Simulation summary

AlB2-type MgB2 [P6/mmm] by r2SCAN, Reuss's bound at 300 K => bulk modulus 142 GPa; vs experimental value: bulk modulus 151 GPa (X-ray powder diffraction in diamond anvil cell)
Ca₃Al₂Si₃O₁₂ [Ia3̄d, no. 230] by rev-vdW-DF2 => bulk modulus 161 GPa; vs experimental value: bulk modulus 168 GPa (grossular garnet, adiabatic)
monoclinic Ga₂O₃ by DFT (r2SCAN) => bulk modulus 183 GPa; vs experimental value: bulk modulus 202 GPa (β)
rhombohedral Bi₂Se₃ [R3̄m, no. 166] by vdW-DF2 => bulk modulus 26 GPa; vs experimental value: bulk modulus 53 GPa (rhombohedral tetradymite, 300 K, high-pressure powder XRD)
cubic Co₃O₄ by BLYP => bulk modulus 189 GPa; vs experimental value: bulk modulus 190 GPa
clinopyroxene LiCrGe₂O₆ [P2₁/c, no. 14] by hybrid DFT (HSE06) => bulk modulus 106 GPa
wurtzite AlN [P6₃mc, no. 186] by BEEF-vdW => bulk modulus 193 GPa; vs experimental value: bulk modulus 211 GPa
delafossite CuCrO₂ by B3LYP, Reuss's bound, as under hydrostatic pressure => bulk modulus 153 GPa; vs experimental value: bulk modulus 156 GPa (3-layer polytype, powder, synchrotron XRD in diamond anvil cell)
B3 AlAs by HSE06+D3 => bulk modulus 82 GPa; vs experimental value: bulk modulus 77 GPa (zincblende)
Cs2AgBiBr6 [Fm-3m] by PBE0 => bulk modulus 21 GPa; vs experimental value: bulk modulus 27.3 GPa
rutile (TiO₂) by optB88-vdW => bulk modulus 219 GPa; vs experimental value: bulk modulus 215.5 GPa (rutile, adiabatic, ultrasonic)
cubic Laves phase YAl₂ by rVV10 => bulk modulus 82 GPa; vs experimental value: bulk modulus 80 GPa
LiIn [Fd-3m] by DFT (LDA) => bulk modulus 44 GPa; vs experimental value: bulk modulus 39 GPa (NaTl type)
monoclinic ZrO₂ by revPBE+D3, Reuss's bound, as under hydrostatic pressure => bulk modulus 131 GPa; vs experimental value: bulk modulus 187 GPa (single crystal, average of single-crystal elastic constants from Brillouin scattering)
C [Fd-3m] by PBE0 => bulk modulus 471 GPa; vs experimental value: bulk modulus 443 GPa (diamond)
Ti5Si3 [P63/mcm] by revTPSS => bulk modulus 151 GPa; vs experimental value: bulk modulus 140 GPa (single crystal, Hill average of elastic constants measured by resonance)